DFT results

1. fluorite-type LaH2 in Fm-3m: DFT (PBE) formation enthalpy -0.63 eV atom⁻¹; vs measured: formation enthalpy = -208 kJ/mol, or -0.719 eV per atom (roughly)
2. DyFeO3 orthoferrite: B3LYP V/N 11.5 Å³ per atom; vs measured: volume = 11.31 Å³/atom (293 K, diffraction)
3. Bi2Ca in Cmcm: HSE06 hybrid DFT formation enthalpy -0.59 eV atom⁻¹
4. celestine (SrSO4) in Pnma: PBE0 unit-cell parameter a 8.370 Å, b lattice parameter 5.409 Å, c-axis lattice parameter 6.901 Å; vs measured: a = 8.36 Å (synchrotron powder XRD, on the paper's own axes)
5. alpha-V2O5 in Pmmn: DFT (PBEsol) formation enthalpy -2.33 eV atom⁻¹; vs measured: formation enthalpy = -1552 kJ/mol, or -2.298 eV/atom (298 K)
6. D022 TaPd3 in I4/mmm: RPBE unit-cell parameter a 3.953 Å, c-axis lattice parameter 8.122 Å; vs measured: a = 3.88, c = 7.978 Å (D022)
7. Cs2MgGe3Se8 in P212121, on the r2SCAN+rVV10 structure: B3LYP (remark: it relaxed far from the starting structure) calculated smallest direct gap 2.80 eV; vs measured: band gap = 2.04 eV (orthorhombic)
8. CsO6Os2 in Fd-3m: DFT (PBEsol) formation enthalpy -1.31 eV atom⁻¹